[HISS] K2CdGeSe4 in I-4: calculated minimum direct band gap = 2.906 eV
[MS1] MoWTe₄ in Cmm2, no. 35, 2D slab, 2 layers: calculated minimum direct band gap = 1.083 eV
[DFT-HSE06] MgAs₂O₆ in P3̄1m, no. 162, (112̄0) face, 4.8 Å film: calculated minimum direct band gap = 3.983 eV
[r²SCAN+D3(BJ)-ATM] CdZnO2 in Pna21: calculated minimum direct band gap = 0.484 eV
[WC] CuYSrSe₃ in P2₁/m, no. 11, (010) face, 8.1 Å film: calculated minimum direct band gap = 1.643 eV
[DFT-HSE06] PbGe₂Br₆ in C2/m, no. 12: calculated minimum direct band gap = 3.037 eV
[DFT-PBEsol] CsClF₆ in R3̄m, no. 166, (112̄0) face, 8.6 Å film: calculated minimum direct band gap = 2.767 eV
[DFT-HSE06] Bi₄S₃Se₃ in Pmc2₁, no. 26: calculated minimum direct band gap = 1.648 eV
[HSE12] CdPb₂I₆ in P3̄1m, no. 162, 2D slab, 1 layer: calculated minimum direct band gap = 3.799 eV
[DFT-HSE06] InGa3AlP5 in Imm2, (100) surface, 5.9 Å film: calculated minimum direct band gap = 1.246 eV
[DFT-HSE06] Ca₅SrSe₆ in C2/m, no. 12, (010) face, 18.9 Å film: calculated minimum direct band gap = 2.649 eV
[HISS] Zn₂Sc₂O₅ in P3̄m1, no. 164, (101̄0) face, 11.0 Å film: calculated minimum direct band gap = 4.551 eV
[DFT-HSE06] AuCuSeS3 in P21/m, (001) surface, 15.3 Å film: calculated minimum direct band gap = 1.750 eV
[DFT-HSE06] Ti₂HfMg₃N₆ in C2/m, no. 12: calculated minimum direct band gap = 2.438 eV
[sX-LDA] LiCaGaF6 in P312, (11-20) surface, 5.1 Å film: calculated minimum direct band gap = 7.677 eV
[SCAN] CaBa₂S₃ in Immm, no. 71, (100) face, 8.6 Å film: calculated minimum direct band gap = 2.663 eV
[DFT-HSE06] Ba₂GeO₄ in I4/mmm, no. 139, (001) face, 19.4 Å film: calculated minimum direct band gap = 3.405 eV
[HSE12s] SnAg₂RaS₄ in I222, no. 23, (010) face, 10.8 Å film: calculated minimum direct band gap = 2.375 eV
[DFT-HSE06] CdMgSe₂ in Cm, no. 8, (010) face, 10.6 Å film: calculated minimum direct band gap = 2.839 eV
[HISS] ScCsS₂ in R3m, no. 160: calculated minimum direct band gap = 3.809 eV
[PBE0@PBE] TaNO in C2/m, no. 12, (001) face, 12.8 Å film: calculated minimum direct band gap = 3.803 eV; vs expt.: bulk TaNO (C2/m): smallest direct gap 2.59 eV (powder, optical)
[DFT-HSE06] MgCaF₄ in C2/c, no. 15: calculated minimum direct band gap = 9.269 eV
[HSE12] AlNaP₂Se₆ in C2, no. 5, 2D slab, 1 layer (remark: doubtful: differences from other cells or methods may come from unequal k-meshes, smearings or other settings): calculated minimum direct band gap = 3.601 eV
[HSE06+D3] YLiI₄ in P2/m, no. 10, 2D slab, 1 layer: calculated minimum direct band gap = 3.300 eV